First-principles data

Within r²SCAN, Os₂MnB₂ (P4/mbm, tetragonal) is found to have a formation energy of -0.07 eV per atom. PdHgSn (F-43m) was studied in r²SCAN, where its formation energy equals -0.22 eV per atom. Within r2SCAN+U, Mn₂NiCl₆ (P1̄, triclinic) is found to have a formation energy of -1.39 eV per atom. Ni₇Hf₂ (C2/m, monoclinic) was studied in GGA-PBE, where its formation energy equals -0.46 eV per atom. Measurements on Ni7Hf2 (C2/m) find a formation enthalpy of -0.4571 eV/atom (298 K, direct synthesis calorimetry). Within r2SCAN+rVV10, Nb₂FeS₄ (Cc, monoclinic) is found to have a formation energy of -1.13 eV per atom. Within HSE06+D3, NaPbIF2 (P21/m) is found to have a formation energy of -2.05 eV per atom. Within r2SCAN+U, MnRbF₃ (P6₃/mmc, hexagonal) is found to have a formation energy of -3.02 eV per atom. V2OSe2 (I4/mmm) was studied in r2SCAN+rVV10, where its formation energy equals -1.49 eV per atom. Within r2SCAN0, AlAgCs₂F₆ (Fm3̄m, cubic) is found to have a formation energy of -3.15 eV per atom. β-AlLiO₂ was studied in r2SCAN+rVV10, where its formation energy equals -2.99 eV per atom. Experimentally, AlLiO2 (phase not stated) has a formation enthalpy of -1189.6 kJ/mol (298 K). Within r2SCAN+rVV10, ordered TlI₀.₅Br₀.₅ (R3̄m, rhombohedral) is found to have a formation energy of -0.81 eV per atom. Within r2SCANh, BiLuO₃ (Cmc2₁, orthorhombic) is found to have a formation energy of -2.47 eV per atom. CrLiCl₂F₂ (P4̄2₁m, tetragonal) was studied in r2SCAN+U, where its formation energy equals -2.27 eV per atom. Within r2SCAN+rVV10, TaPaRb₂Se₆ (Fm3̄m, cubic) is found to have a formation energy of -1.28 eV per atom. K2S2O7 (Imm2) was studied in r²SCAN, where its formation energy equals -1.75 eV per atom. Experiment gives K2S2O7 (monoclinic, C2/c) a formation enthalpy of -1984.5 kJ/mol (298 K). Within r²SCAN, Mn6Ni16Ge7 (Fm-3m) is found to have a formation energy of -0.30 eV per atom. IrTeCl (Pnma) was studied in r2SCAN+D4, where its formation energy equals -0.45 eV per atom. Within r²SCAN, OsMnCa₂O₆ (P2₁/c, monoclinic) is found to have a formation energy of -2.32 eV per atom. MgAl2S4 (I-4) was studied in r2SCAN+rVV10, where its formation energy equals -1.39 eV per atom. IrPt2B2 (R3m) was studied in r²SCAN, where its formation energy equals -0.22 eV per atom. IrRuEuAs₂ (P4/nmm, tetragonal) was studied in r²SCAN, where its formation energy equals -0.74 eV per atom. Ga₁₂FeY₄ (Im3̄m, cubic) was studied in r²SCAN, where its formation energy equals -0.55 eV per atom. SrMgAl (P-62m) was studied in r²SCAN, where its formation energy equals -0.13 eV per atom. Gd₂RbF₇ (Cmcm, orthorhombic) was studied in GGA-PBE, where its formation energy equals -3.78 eV per atom.